At the EAM (force field) level, Cu₂Pt₂Co (#164) shows a volume of 12.6 Å³ per atom.

At the HSE12 level, CrTa₂ (#139) shows an electronic density of states near the Fermi level (within about 0.2 eV) of 0.702 states/eV per atom, a ⟨vF⟩ of 4.591 10⁵ m/s, a modulus of rigidity (Hill average) of 49.55 GPa, an E_VRH of 138.1 GPa, a C11 of 412.9 GPa and a C12 of 119.3 GPa.

According to LDA, CrN (I4/mmm) has an electronic density of states near the Fermi level (within about 0.4 eV) of 0.856 states/eV per atom and a max. atomic spin moment ms of 1.860 Bohr magnetons. In the lab, CrN (phase not stated) shows an ordered moment of 2.36 μB (for Cr, 4.2 K, low-temperature distorted phase, neutron diffraction).

At the PBEsol+SOC level, C₁₀H₁₄N₄NiO₁₀ (#2) (at 6 GPa) shows a magnetic moment of 0.05 μB/atom.

At the AM05 level, Pd₄SrO₈ (#166) (+3% biaxial strain in the (0001) plane) shows a strain energy Es of 16.94 meV/atom and an average in-plane stress (σxx + σyy)/2 (tensile > 0) of 5.823 GPa.

At the TM level, beta-AlAgO₂ shows an electron effective mass m* of 0.36 m_e.

At the PBEsol level, InRh₂Nb₂Sb (#122) shows a volume of 19.1 Å³ per atom.

At the PBEsol level, CuPt₄Ni₃ (#123) (at 10 GPa) shows a calculated electronic band gap of 0.00 eV.

At the HSE06 level, C10H22MnN4O16P4 (P-1) (at 2.5 GPa) (remark: doubtful) shows an electron effective mass m* of 6.63 m_e.

At the CAM-B3LYP level, Sc₂S₂Se (#166) shows a calculated electronic band gap of 5.49 eV.

According to HSE06, AgCuY₂Se₄ (#12) (C2/m order with 0% unlike pairs) has an energy relative to the Pm ordering of 4.071 meV/atom.

At the r2SCAN level, Zn₃Mg₂STe₄ (#160) shows an electron effective mass m* of 0.22 m_e.

At the SevenNet-l3i5 (machine-learned potential) level, Zr₂La₂S₇ (#227) shows a longitudinal acoustic velocity (polycrystalline average) of 5.180 km/s, a shear sound speed (polycrystalline) of 2.513 km/s and a θD from the mean sound velocity of 286.8 K.

According to AM05, TlHgCsCl₆ (#149) (remark: doubtful) has a directionally averaged hole effective mass (harmonic mean) of 4.902 m_e.

According to r2SCAN, Ni₅Ba₆O₁₅ (#155) (+1% biaxial strain in the (10-10) plane) has a volume of 14.1 Å³ per atom.

According to r2SCAN, MnSb4Se7 (C2/m) (spins 120° spiral) has a magnetic moment of 0.00 μB/atom.

According to r²SCAN+rVV10, C4H5ClN2O4 (P21/c) (at 4.5 GPa) (remark: doubtful) has a directionally averaged hole effective mass (harmonic mean) of 5.592 m_e.

At the r²SCAN+D3(BJ) level, Sr2CaBr6 (C2/m) (+1.5% uniaxial strain along [001]) shows a volume of 34.2 Å³ per atom.

According to PBEsol, V₂Mo₃HfN₆ (#156) has a volume of 9.6 Å³ per atom.

At the r2SCAN level, Gd₃SbO₃ (#12) (remark: not the ground state) shows a max. atomic spin moment ms of 6.918 Bohr magnetons.

At the LDA level, Cu6Pb (R-3m) shows a volume of 13.2 Å³ per atom.

At the MACE-MPA-0 (machine-learned potential) level, Sr3HfSnO7 (I4mm) shows an E_f of -2.94 eV atom⁻¹.

At the HSE06 level, Pb4Sn2Se5Te (P3m1) (at 8 GPa) (remark: doubtful: the k-mesh, or the interpolation on it, may be too coarse) shows a volume of 26.0 Å³ per atom.

According to BEEF-vdW, Ru₅Cu₃Ni (#44) (+1% biaxial strain in the (001) plane) has an electronic density of states near the Fermi level (within about 0.2 eV) of 1.005 states/eV per atom.

According to LDA, PdCo (#51) has an electronic density of states near the Fermi level (within about 0.2 eV) of 1.104 states/eV per atom, a ⟨vF⟩ of 2.670 10⁵ m/s, a spin polarization near the Fermi level of -76.04 % and a max. atomic spin moment ms of 1.829 Bohr magnetons. Experiment gives PdCo (alloy, Fm-3m) an ordered moment of 2 μB (for Co, neutron diffuse scattering).

At the PET-OMat-S (machine-learned potential) level, AuRuTa₄ (#123) (remark: doubtful: it relaxed to a cell whose proportions differ from the given one's by over 8%; without LO-TO splitting) shows a highest phonon wavenumber at q = 0 (without LO–TO splitting) of 182 cm-1.

According to PBEsol, Mg4Au8Al3Si (Pm-3m) has an E_f of -0.43 eV atom⁻¹.

According to r2SCAN, VInCaF₆ (#149) has a volume of 17.6 Å³ per atom.

According to r2SCAN, CrRu2 (C2/m) has a length of lattice vector a of 9.602 Å, a b lattice parameter of 2.669 Å, a length of lattice vector c of 6.246 Å, a crystallographic density Dx of 10.90 g/cm^3, an average nearest-neighbour interatomic distance of 2.557 Å and an angle between the a and c axes of the conventional cell of 104.6 deg.

According to r2SCAN, Cs₆O₂ClBr (#65) (on the lattice of Rb6O2ClBr) has a θD from the mean sound velocity of 130.8 K.

At the BEEF-vdW level, α-oxygen (O) (+2% uniaxial strain along [010]) shows a max. atomic spin moment ms of 0.821 Bohr magnetons, a strain energy Es of -0.110 meV/atom and an applied uniaxial stress (σ > 0 for tension) of 0.120 GPa.

According to HSE06, D022 Al₃Nb (+0.75% shear strain between [100] and [001]) has a calculated electronic band gap of 0.00 eV. Experiment gives unstrained Al3Nb (phase not stated) a band gap of 0 eV (metallic, no gap).